monoclinic wolframite-type copper tungstate by LDA+SOC (remark: not the ground state) -> near-Fermi-level density of states (DOS, window half-width ≈ 0.4 eV) 0.326 states/eV per atom, maximum site-projected spin moment 0.499 μ_B, maximum absolute local orbital moment 0.045 μ_B [experiment: CuWO4 (P-1): ordered moment = 0.67 μB (for Cu)]
TiAl3 in Fmmm by rev-vdW-DF2 -> computed band gap Eg 0.00 eV [experiment: TiAl3 (phase not stated): band gap = 0 eV (metallic, no gap)]
Ta3AgAu2 in C2/m by HSEsol -> shear sound speed (polycrystalline) 2.182 km/s, Debye temperature from elastic constants 284.0 K
trigonal AuPd2Sn in P3m1 by DFT-HSE06 -> near-Fermi-level density of states (DOS, window half-width ≈ 0.2 eV) 0.347 states/eV per atom, average band velocity magnitude at EF 6.468 10⁵ m/s
tetragonal AuTi3 in P4/mmm, under biaxial strain of +2% in the (001) plane, other dimensions fixed by PBEsol+DMFT -> largest persistent d-electron local moment in the paramagnet 0.221 μ_B, max. d-shell μ_inst 1.690 μ_B, m*/m_band 1.233
SrAg2Ga in R-3m, -1.6% uniaxial strain along [1-100] by OFR2 -> computed band gap Eg 0.00 eV
tetragonal yttrium niobate in I41/a, under biaxial strain of +2.4% in the (001) plane, other dimensions fixed by DFT-PBEsol -> strain energy per atom 15.54 meV atom⁻¹, average of the two in-plane principal stresses (tension taken as positive) 7.993 GPa
orthorhombic MgO4Zn3 in Cmmm by TASK -> computed band gap Eg 2.89 eV [experiment: Mg0.25Zn0.75O (alloy, wurtzite, P63mc): band gap = 3.8 eV (film, 300 K, optical absorption)]
rhombohedral magnesium telluride (MgTe) in R-3m, uniaxial strain ε = -3% along [11-20] by PET-OMAD-S+D3(BJ) (machine-learned potential) -> lattice thermal conductivity at 300 K, averaged over x, y and z 3.807 W m⁻¹ K⁻¹, phonon thermal conductivity perpendicular to the c-axis at 300 K 4.755 W m⁻¹ K⁻¹, κL,c(300 K) 1.910 W m⁻¹ K⁻¹, mean phonon thermal conductivity κph at 300 K, excluding phonon-isotope scattering 3.889 W m⁻¹ K⁻¹
tetragonal AsCdPd5 in P4/mmm by SCAN -> near-Fermi-level density of states (DOS, window half-width ≈ 0.2 eV) 0.328 states/eV per atom
rhombohedral LaNiO3 in R-3c by DFT-r2SCAN -> near-Fermi-level density of states (DOS, window half-width ≈ 0.4 eV) 0.116 states/eV per atom, degree of spin polarisation around EF 92.81 %, maximum site-projected spin moment 1.006 μ_B
rhombohedral BrH3S in R3m, uniaxial strain ε = -3% along [1-100] by BEEF-vdW (remark: doubtful: it relaxed to a cell whose proportions differ from the given one's by over 8%) -> wavenumber of the lowest-lying optical phonon at the Brillouin zone centre (negative if imaginary) 96.43 cm-1